Simulation summary

Compound & Space group & Case & experiment & Theory & Remark & Result \\
\hline
NbPt₃S₄Se₄ & P6̄m2 & - & - & r²SCAN+D3(BJ) & - & formation energy -0.19 eV per atom \\
W₂Nb₂C₃ & C2/m & - & - & r²SCAN & - & density 11.70 g/cm³; mean distance to the nearest neighbour 2.146 Å; lattice constant a 10.15 Å; lattice constant b 3.095 Å; lattice constant c 5.387 Å; β of the conventional cell 98.48 ° \\
Li₂LaSi₂ & P4/mmm & - & - & PET-OMAD-S (machine-learned potential) & - & lowest optical phonon at the zone centre (negative if imaginary) 161.9 cm⁻¹ \\
ordered Sc₀.₂₅In₀.₇₅N & P4̄3m & - & - & HSE06 & - & volume 15.2 Å³ per atom \\
PdPtSe₂O₆ & P1̄ & uniaxial [001] strain of -1% & - & r²SCAN+rVV10 & - & longest distance from Pd to its first shell of neighbours 2.024 Å \\
VNiCoGa & F4̄3m & - & - & r²SCAN & - & magnetic moment 0.73 μB per atom \\
CS₂ & P4₂/mnm & - & - & rev-vdW-DF2 & - & calculated band gap 2.75 eV \\
WInO₄ & Cmmm & uniaxial [010] strain of -1% & - & HSE06 & - & calculated band gap 0.00 eV \\
PdAu2In2 & P-3m1 & - & - & PBEsol & - & formation energy -0.22 eV per atom \\
Mn3P & Cmcm & - & Mn3P (I-4): density 6.7 g/cm³ & PBEsol & - & lattice constant a 3.453 Å; lattice constant b 14.83 Å; lattice constant c 3.450 Å; density 7.362 g/cm³; mean distance to the nearest neighbour 2.260 Å; shortest distance from Mn to its first shell of neighbours 2.216 Å \\
NaVN₂ & Fd3̄m & - & - & SG4 & - & electron effective mass 0.21 electron masses \\
WGeSi₂O₈ & P3 & - & - & r²SCAN+rVV10 & - & density of states within about 0.4 eV of the Fermi level 0.445 states/eV per atom \\
WCo₂Al₃ & P4/mmm & - & - & PBEsol & - & elastic constant C33 212.5 GPa; elastic constant C44 126.3 GPa; Poisson's ratio (Hill average) 0.303; longitudinal speed of sound in a polycrystal 6.105 km/s; transverse speed of sound in a polycrystal 3.243 km/s; elastic Debye temperature 464.2 K \\
Rh5RuAl6 & Cmmm & - & - & HSE06 & - & bulk modulus 221 GPa \\
CsTaAs₂O₈ & C2/m & (010) biaxial strain, ε = +1% & - & PBEsol & doubtful & hole mass (harmonic mean over directions) 3.794 m_e \\
Ag₂S₃ & R3̄m & under an applied pressure of 7.5 GPa & - & rVV10 & - & volume 17.4 Å³ per atom \\
C₆H₆S₆ & P2₁/c & - & - & r²SCAN+SOC & - & hole mass (harmonic mean over directions) 3.475 m_e \\
Ti₄VC₂N₃ & R3m & - & - & PBEsol & - & formation energy -1.40 eV per atom \\
C₁₆H₁₀ZnN₄S₄ & C2 & (010) biaxial strain, ε = -1% & - & r²SCAN+D3(BJ) & - & longest distance from H to its first shell of neighbours 1.083 Å; strain normal to the (010) plane 1.805 % \\
TiB & Pnma & uniaxial [100] strain of +1.5% & unstrained TiB (Pnma): volume 10.67 Å³/atom (diffraction) & SevenNet-l3i5 (machine-learned potential) & - & volume 10.7 Å³ per atom \\
BeCd₂SeTe₂ & Imm2 & - & - & r²SCAN & - & volume 28.3 Å³ per atom \\
CaPbSn₂O₆ & Fm3̄m & - & - & SevenNet-l3i5 (machine-learned potential) & - & volume 13.7 Å³ per atom \\
Pd₄Cu₃Sn₂ & C2/m & (100) biaxial strain, ε = +2% & - & OFR2 & - & density of states within about 0.2 eV of the Fermi level 0.298 states/eV per atom \\
C4H7I2NSe2 & Cc & - & - & r²SCAN & doubtful & hole mass (harmonic mean over directions) 4.861 m_e \\
MgO & R3m & - & MgO (Fm-3m): volume 9.35 Å³/atom (300 K, diffraction) & vdW-DF & - & volume 12.6 Å³ per atom \\
BaVCl₆ & R3̄ & - & - & GAM & - & formation energy -1.52 eV per atom \\
Ag2ZnSiSSe3 & Cc & - & - & PBEsol & - & hole mass (harmonic mean over directions) 0.333 m_e; energy relative to the Cm order with 67% unlike pairs -8.161 meV/atom \\
NaCrHfTe4 & Cm & spins ferromagnetic & - & PBEsol & - & largest spin moment on one atom 2.992 μB \\
Gd₂Pt₅Si₂ & P4/mmm & - & - & TM & - & volume 17.0 Å³ per atom \\
Cs3RhCl6 & R-3 & - & - & r²SCAN & - & electron effective mass 1.24 electron masses \\
ordered Hf₂Sc₀.₅Ga₀.₅N & P6̄m2 & uniaxial [11̄00] strain of +2% & - & PET-MAD-S 1.6 (machine-learned potential) & - & energy relative to the unstrained cell 4.804 meV/atom; uniaxial stress, positive in tension 4.620 GPa \\
PtS₂O₈ & C2/m & - & - & TASK & - & onset of strong absorption (10 per μm) 3.305 eV; reflectance at 589 nm 13.34 %; refractive index at 589 nm 2.151; extinction coefficient at 589 nm 0.000; refractive index at 193 nm 1.331; extinction coefficient at 193 nm 0.589 \\